Simulation summary

Ti$_2$Mo$_2$SeTe$_7$ in P3m1, -2.4% biaxial strain in the (0001) plane, other dimensions held by optB86b-vdW → near-Fermi-level density of states (DOS, window half-width ≈ 0.4 eV) 0.540 states/eV per atom
Ru$_3$Al in Fm-3m, on the lattice of Cu3Al by MACE-MPA-0 (machine-learned potential) (remark: without LO-TO splitting) → highest-frequency Γ mode without LO–TO splitting 353 1/cm
Sc6FeSb2 in P-62m, -3% biaxial strain in the (0001) plane by WC → near-Fermi-level density of states (DOS, window half-width ≈ 0.2 eV) 0.894 states/eV per atom, total energy per atom referenced to zero strain 18.20 meV/atom, mean in-plane normal stress in the tension-positive convention -4.783 GPa
Co15Al4 in P4/mmm, -3% biaxial strain in the (001) plane by DFT (PBEsol) → volume 11.1 Å^3/atom
BaPbZr$_2$O$_6$ in Pmm2, +1.5% biaxial strain in the (001) plane by DFT-LDA → total energy per atom referenced to zero strain 5.612 meV/atom, mean in-plane normal stress in the tension-positive convention 4.336 GPa
PbSnO3 in R3m by DFT (PBE) → volume 14.4 Å^3/atom [expt.: PbSnO3 (Fd-3m): volume 15.39 Å³/atom (diffraction)]
CoSb$_2$O$_4$ in P4$_2$/mbc by DFT (r2SCAN) → net magnetic moment μ 0.43 μ_B/atom
AlVSe4, sheet by DFT (PBE) → vacuum work function 5.52 eV